Computed values

crystal & space group & experimental value & theory & result \\
\hline
rhombohedral perovskite LaGaO3 & - & volume 11.91 Å³/atom (diffraction) & r²SCAN & atomic volume 11.8 Å3/atom \\
BaSrZrPdO6 & F-43m & - & HSE & calculated energy band gap 3.04 eV \\
trigonal ordered Hg0.2Zn0.8Te & P3m1, no. 156 & - & Stillinger-Weber (force field) & atomic volume 29.4 Å3/atom \\
tetragonal TaPt & P4/mmm, no. 123 & - & r²SCAN & atomic volume 16.1 Å3/atom \\